Simulation summary

ordered In0.5Ga0.5P0.5As0.5 (P-4m2)
functional: HSE06@PBE
calculated smallest direct gap: 0.864 eV

LiF (Fm-3m)
functional: RPBE+D3
mean electronic relative permittivity: 1.994
long-wavelength refractive index (mean over directions): 1.412
birefringence (extraordinary less ordinary index): 0.000
expt.: electronic permittivity 1.92, refractive index 1.392 (single crystal, average index)

Mn2Fe5 (R-3m), uniaxial strain ε = +4.5% along [0001]
functional: r²SCAN
remark: doubtful
density of states within about 0.2 eV of the Fermi level: 1.762 states/eV per atom

SnSiMoO6 (R3)
functional: DFT-LDA
density of states within about 0.2 eV of the Fermi level: 0.373 states/eV per atom
spin polarisation near the Fermi level: 99.91 %
largest spin moment on one atom: 1.549 μB

ordered AlSe0.5S0.5, 2D sheet, isotropic in-plane strain of +0.75%
functional: r²SCAN
electron affinity: 3.90 eV

CdZnO2 (P3m1), -0.75% biaxial strain in the (10-10) plane
functional: GGA-PBEsol
lattice constant c: 5.595 Å
density: 6.279 g/cm³
mean distance to the nearest neighbour: 2.013 Å
shortest distance from O to its first shell of neighbours: 1.936 Å
longest distance from O to its first shell of neighbours: 2.193 Å
strain normal to the (10-10) plane: 1.022 %

La2LuCr3O9 (P6_3cm)
functional: r²SCAN
calculated gap between filled and empty bands at the mesh's k-points, which can be wider than the band gap (0 if under 0.1 eV): 0.00 eV

LaOF (F-43m)
functional: GGA-PBE
volume: 16.2 Å³/atom
expt.: LaOF (R-3m): volume 15.96 Å³/atom (diffraction)